{"compound": "ErYGaCd", "space_group": "F-43m", "method": "DFT-PBEsol", "density of states within about 0.2 eV of the Fermi level [states/eV per atom]": 1.889, "mean Fermi velocity [10⁵ m/s]": 1.373, "spin polarisation near the Fermi level [%]": -63.47, "largest spin moment on one atom [μB]": 2.450}
{"compound": "monoclinic HfSi4TiW2", "space_group": "Pm, monoclinic", "method": "DFT-r2SCAN", "remark": "doubtful: it includes the strain energy of another functional's geometry", "formation energy [eV per atom]": -0.4}
{"compound": "cubic thallium hexachlorostannate (Tl2SnCl6)", "space_group": "Fm-3m, cubic", "system": "-0.8% biaxial strain in the (110) plane", "method": "PET-MAD-S 1.6 (machine-learned potential)", "energy relative to the unstrained cell [meV/atom]": 0.399, "mean in-plane stress, positive in tension [GPa]": -0.285}
{"compound": "cubic Pt3Sc", "space_group": "Pm-3m, cubic", "system": "on the lattice of GdPt3", "method": "DFT-PBEsol", "mean distance to the nearest neighbour [Å]": 2.885, "mean distance from the Sc site to its 12 nearest neighbours [Å]": 2.885}
{"compound": "hexagonal AgLi2P", "space_group": "P63/mmc, hexagonal", "system": "at 3 GPa", "method": "DFT-r2SCAN", "density of states within about 0.2 eV of the Fermi level [states/eV per atom]": 0.063}
{"compound": "Sn2FeNbO6", "space_group": "P4/mmm", "system": "at 1.5 GPa", "method": "WC", "density of states within about 0.2 eV of the Fermi level [states/eV per atom]": 0.312, "spin polarisation near the Fermi level [%]": -45.05, "largest spin moment on one atom [μB]": 3.038}
{"compound": "trigonal AlGa2In3N6", "space_group": "P31m, trigonal", "method": "PBE0", "theoretical smallest direct gap [eV]": 2.542}
{"compound": "Tm2CoB2", "space_group": "Pnma", "method": "DFT-PBE", "volume [Å³ per atom]": 16}
{"compound": "orthorhombic Co2Ge4LaY", "space_group": "Immm, orthorhombic", "method": "DFT-PBE", "lattice constant a [Å]": 4.234, "lattice constant b [Å]": 8.752, "lattice constant c [Å]": 15.94}
{"compound": "rhombohedral chromium sesquisulfide (Cr2S3)", "space_group": "R-3, rhombohedral", "method": "MACE-MPA-0 (machine-learned potential)", "formation energy [eV per atom]": -0.7, "experiment": "Cr2S3 (phase not stated): formation enthalpy = -432.3 kJ/mol (298.15 K)"}
{"compound": "cubic AlMg2Tl", "space_group": "F-43m, cubic", "method": "PBEsol+D3(BJ)-ATM", "volume [Å³ per atom]": 21}
{"compound": "monoclinic ordered WSe1.5S0.5", "space_group": "Pm, monoclinic", "method": "HSE06@PBE", "theoretical band gap [eV]": 1.4}
{"compound": "monoclinic Al3As6GaIn2", "space_group": "Cm, monoclinic", "system": "+2% biaxial strain in the (010) plane", "method": "DFT-PBE", "lattice constant a [Å]": 18.47, "lattice constant b [Å]": 4.113, "lattice constant c [Å]": 8.491, "density [g/cm³]": 4.389, "mean distance to the nearest neighbour [Å]": 2.537, "shortest distance from Ga to its first shell of neighbours [Å]": 2.524}
{"compound": "HfZr3O8", "space_group": "P-4m2", "method": "GW (G0W0@PBE)", "theoretical smallest direct gap [eV]": 5.713}
{"compound": "orthorhombic ordered Zr0.75Ti0.25O2", "space_group": "Amm2, orthorhombic", "system": "at 4 GPa", "method": "rigid-ion Morse (force field)", "remark": "doubtful", "volume [Å³ per atom]": 11}
{"compound": "cubic double perovskite barium zinc tungstate", "system": "+2.4% uniaxial strain along [110]", "method": "DFT-PBEsol", "remark": "doubtful", "hole mass (harmonic mean over directions) [m_e]": 0.770}
{"compound": "HfSnS4", "space_group": "P2/m", "system": "+3% biaxial strain in the (100) plane", "method": "r2SCAN+rVV10", "remark": "doubtful: so small a gap may close between the k-points", "theoretical band gap [eV]": 0.1}
{"compound": "low quartz (silicon dioxide)", "system": "+1.6% biaxial strain in the (0001) plane", "method": "GW (G0W0@PBE)", "theoretical smallest direct gap [eV]": 8.996, "experiment": "unstrained SiO2 (P42/mnm): optical gap = 8.75 eV (single crystal, 290 K, optical absorption threshold)"}
{"compound": "tetragonal Nd2O2Sb", "space_group": "I4/mmm, tetragonal", "system": "+2% biaxial strain in the (110) plane, other dimensions held", "method": "DFT-PBE", "spin polarisation near the Fermi level [%]": 91.27, "largest spin moment on one atom [μB]": 2.920, "mean in-plane stress, positive in tension [GPa]": 2.153}
{"compound": "cubic Cl6Cs2PbV", "space_group": "Fm-3m, cubic", "system": "on the lattice of Cs2VPbBr6", "method": "PET-OMat-S (machine-learned potential)", "shear modulus (Hill average) [GPa]": 6.92, "Young's modulus (Hill average) [GPa]": 17.49, "elastic constant C11 [GPa]": 25.05, "elastic constant C12 [GPa]": 5.97, "elastic constant C44 [GPa]": 5.57}
{"compound": "rhombohedral FePt3Zr2", "space_group": "R-3m, rhombohedral", "method": "MACE-MPA-0 (machine-learned potential)", "volume [Å³ per atom]": 17}
{"compound": "monoclinic MgO8W2Zn", "space_group": "P2, monoclinic", "method": "HSE06@PBE", "theoretical band gap [eV]": 4.9}
{"compound": "luzonite-type In0.25Ga0.75P", "space_group": "P-43m, cubic", "method": "SCAN", "volume [Å³ per atom]": 22}
{"compound": "orthorhombic HfO8Ti2Zr", "space_group": "C222, orthorhombic", "system": "+3% uniaxial strain along [010]", "method": "DFT-PBE", "energy relative to the unstrained cell [meV/atom]": 4.202, "uniaxial stress, positive in tension [GPa]": 3.522}
{"compound": "Lu2InGaO6", "space_group": "P-6m2", "method": "DFT-PBE", "volume [Å³ per atom]": 13}
{"compound": "orthorhombic AlB2GaN4", "space_group": "Amm2, orthorhombic", "system": "+1% uniaxial strain along [100]", "method": "DFT-PBEsol", "volume [Å³ per atom]": 8}
{"compound": "monoclinic CdMg3O6Zn2", "space_group": "Cm, monoclinic", "method": "SevenNet-0 (machine-learned potential)", "formation energy [eV per atom]": -2.0}
{"compound": "trigonal CNNbTa", "space_group": "P3m1, trigonal", "method": "PET-OMat-S (machine-learned potential)", "remark": "without LO-TO splitting", "highest zone-center phonon [cm⁻¹]": 679}
{"compound": "MgYGaO4", "space_group": "I4mm", "method": "MACE-MPA-0+D3(BJ) (machine-learned potential)", "volume [Å³ per atom]": 12}
{"compound": "rhombohedral Li2NbS6Ta", "space_group": "R3, rhombohedral", "method": "HSE06@PBE", "theoretical smallest direct gap [eV]": 1.787}
{"compound": "rhombohedral CrI6O18Tl2", "space_group": "R-3, rhombohedral", "method": "PBE+U", "magnetic moment [μB per atom]": 0.1}
{"compound": "rhombohedral GeHgSb2", "space_group": "R3m, rhombohedral", "system": "+0.8% uniaxial strain along [0001]", "method": "DFT-PBEsol", "mean transverse strain [%]": -0.259}